Calculated properties

When CaFe2O4 (space group I41/amd) is calculated with GGA-PBE, the volume is 12.3 Å3/atom.

When vacancy-ordered double perovskite Rb₂PtCl₆ is calculated with GGA-PBE, the volume is 29.8 Å3/atom. Experimentally, it has a volume of 26.82 Å³/atom (diffraction).

When Mg3SiS4Br2 (space group P-1) is calculated with r2SCAN meta-GGA, the volume is 21.8 Å3/atom.

When Cs2KMnF6 (space group I4/mmm) is calculated with r²SCAN+rVV10, the volume is 18.0 Å3/atom.